rev-vdW-DF2 run on W3MoS4Se4 in P-6m2, As substituting for Se (next to 3 Mo), 1 in 12 finished: calculated max. energy gap near EF = 0.579 eV, calculated E_LUMO − E_HOMO = 0.000 eV
PBEsol run on Ga3AlP3As in R3m, neutral As vacancy, 32-atom cell finished: calculated max. energy gap near EF = 0.418 eV, calculated E_LUMO − E_HOMO = 0.000 eV
PBE0 run on hafnium zirconium titanium oxide (HfZrTi2O8) in Pmm2, phosphorus replacing oxygen (PO) (site 4 of 8), 1 in 16 finished: calculated max. energy gap near EF = 2.700 eV, calculated E_LUMO − E_HOMO = 2.700 eV, cell spin magnetic moment = 1 μ_B, maximum site-projected spin moment = 0.469 μ_B
HSE06 run on hafnium tin sulfide (Hf2SnS6) in P-3m1, neutral tin-on-sulfur antisite (SnS) (site 3 of 3), 36-atom cell (remark: doubtful: the moment doesn't fit the electron count, so bands are partly filled on this k-mesh) finished: calculated max. energy gap near EF = 0.874 eV, calculated E_LUMO − E_HOMO = 0.000 eV, cell spin magnetic moment = 1.005 μ_B, maximum site-projected spin moment = 0.414 μ_B
PBE0 run on Cd3SSe2 in Cm, neutral cadmium vacancy defect (VCd) (site 6 of 6), 36-atom cell finished: calculated max. energy gap near EF = 1.372 eV, cell spin magnetic moment = 2 μ_B, maximum site-projected spin moment = 0.334 μ_B
r2SCAN+D4 run on magnesium zinc oxide (Mg2ZnO3) in P-3m1, indium replacing magnesium (InMg) (site 3 of 3), 1 in 16 finished: calculated max. energy gap near EF = 3.008 eV, calculated E_LUMO − E_HOMO = 0.000 eV
HSE06+D3(BJ) run on barium zirconium tin oxide (Ba2ZrSnO6) in P4/mmm finished: calculated max. energy gap near EF = 5.105 eV, calculated E_LUMO − E_HOMO = 5.105 eV [measured: BaZr0.5Sn0.5O3 (alloy, Pm-3m): band gap 4.2 eV (UV-vis diffuse reflectance at room temperature)]
r2SCAN run on InGaAl4N6 in P3m1, neutral N vacancy (site 6 of 6), 36-atom cell (remark: doubtful: the moment doesn't fit the electron count, so bands are partly filled on this k-mesh) finished: calculated max. energy gap near EF = 1.589 eV, calculated E_LUMO − E_HOMO = 0.000 eV